HfZr$_{5}$N$_{8}$ (R$\bar{3}$m)
functional: GGA-PBEsol
cell volume per atom: 13 Å3/atom

Cd$_{2}$HgS$_{2}$Se (P3m1)
functional: Stillinger-Weber (force field)
cell volume per atom: 26 Å3/atom

Ta$_{4}$Nb$_{4}$CP$_{7}$ (Imm2)
functional: GGA-PBE
cell volume per atom: 15 Å3/atom

wolframite-type ScTaO4 (P2/c)
functional: GGA-PBE
cell volume per atom: 12 Å3/atom

zincblende BAs
functional: GGA-PBE
cell volume per atom: 14 Å3/atom
observed: volume 13.63 Å³/atom (diffraction)

Li$_{4}$BrCl$_{3}$ (Pm$\bar{3}$m)
functional: PET-OMat-S+D3(BJ) (machine-learned potential)
cell volume per atom: 17 Å3/atom

Sr$_{4}$HfNb$_{3}$O$_{12}$ (P$\bar{1}$)
functional: GGA-PBEsol
cell volume per atom: 13 Å3/atom

fcc Ag
functional: CHGNet 0.3.0 (machine-learned potential)
cell volume per atom: 18 Å3/atom
observed: volume 17.05 Å³/atom (293 K, diffraction)

Hf$_{2}$Zr$_{3}$SiCN$_{3}$ (Imm2)
functional: GGA-PBEsol
cell volume per atom: 13 Å3/atom

CeMg2Si2-type BaPd$_{2}$As$_{2}$
functional: MACE-MPA-0 (machine-learned potential)
cell volume per atom: 23 Å3/atom

MgSnGe2O4 (Amm2)
functional: DFT-LDA
cell volume per atom: 15 Å3/atom

Co$_{3}$NiPtCu$_{3}$Al$_{8}$ (Pmm2)
functional: MACE-MPA-0 (machine-learned potential)
cell volume per atom: 13 Å3/atom

In2Ga4Se3S3 (Cm)
functional: PET-OMAD-S+D3(BJ) (machine-learned potential)
cell volume per atom: 23 Å3/atom

normal spinel Al$_{2}$MgO$_{4}$
functional: PBE+D3
cell volume per atom: 10 Å3/atom
observed: volume 9.42 Å³/atom (diffraction)

In$_{2}$Ga$_{3}$As$_{5}$ (C2)
functional: GGA-PBEsol
cell volume per atom: 25 Å3/atom

AlSb (F-43m)
functional: GGA-PBE
cell volume per atom: 30 Å3/atom
observed: volume 28.86 Å³/atom (diffraction)

La$_{2}$LuScO$_{6}$ (R3)
functional: SevenNet-l3i5 (machine-learned potential)
cell volume per atom: 16 Å3/atom

MnBi$_{2}$Se$_{2}$Te$_{2}$ (R$\bar{3}$m)
functional: DFT-LDA
cell volume per atom: 27 Å3/atom

hcp Al (P63/mmc)
functional: PET-MAD-S 1.6 (machine-learned potential)
cell volume per atom: 16 Å3/atom
observed: Al (Fm-3m): volume 16.41 Å³/atom (diffraction)

W5Mo (Cmmm)
functional: PET-OMAD-S (machine-learned potential)
cell volume per atom: 16 Å3/atom

Si3GeO8 (P-4m2)
functional: GGA-PBEsol
cell volume per atom: 18 Å3/atom

Sc$_{3}$Ga$_{2}$N$_{5}$ (R$\bar{3}$m)
functional: r2SCAN meta-GGA
cell volume per atom: 11 Å3/atom

cubic SrTiO$_{3}$ (Pm$\bar{3}$m)
functional: PW91
cell volume per atom: 12 Å3/atom
observed: volume 11.91 Å³/atom (diffraction)

GeSiO4 (C2)
functional: SevenNet-l3i5 (machine-learned potential)
cell volume per atom: 17 Å3/atom

Sb$_{2}$MnFeO$_{6}$ (R3)
functional: PET-OMat-S (machine-learned potential)
remark: not the ground state
cell volume per atom: 14 Å3/atom

CoNiGeSi (Pmn21)
functional: GGA-PBEsol
cell volume per atom: 12 Å3/atom

TiSnS4 (Imma)
functional: r2SCAN meta-GGA
cell volume per atom: 22 Å3/atom

BeCd$_{4}$Se$_{2}$Te$_{3}$ (Cm)
functional: GGA-PBEsol
cell volume per atom: 29 Å3/atom

MgZnO$_{2}$ (P3m1)
functional: GGA-PBEsol
cell volume per atom: 12 Å3/atom

Si6SnC5 (P31m)
functional: PBEsol+D3(BJ)
cell volume per atom: 12 Å3/atom

Cd$_{8}$Se$_{4}$Te$_{3}$S (R3m)
functional: PET-OMAD-S (machine-learned potential)
cell volume per atom: 30 Å3/atom

Cu$_{6}$In$_{3}$AlGa$_{2}$O$_{12}$ (P$\bar{3}$1m)
functional: BLYP
cell volume per atom: 13 Å3/atom